Calculated properties

Crystal; Symmetry; Theory; Volume [Å^3/atom]; measured
Ni4AlSi3; No. 6; r²SCAN; 12.1; -
AgBSeS; No. 9; r²SCAN; 17.5; -
Sr9Ni7O21; R-3c; r2SCAN+U; 12.5; -
Sc4GeS2; No. 63; r²SCAN; 19.4; -
Ni7Al; I4/mmm; r²SCAN; 10.8; -
M-type LuTaO4; No. 15; HSE; 11.9; LuTaO4 (P2/c): volume = 11.92 Å³/atom (diffraction)
BaNi2P2; No. 139; r²SCAN; 18.4; -
tetragonal SiS2; -; r2SCAN+rVV10; 21.6; volume = 21.34 Å³/atom (diffraction)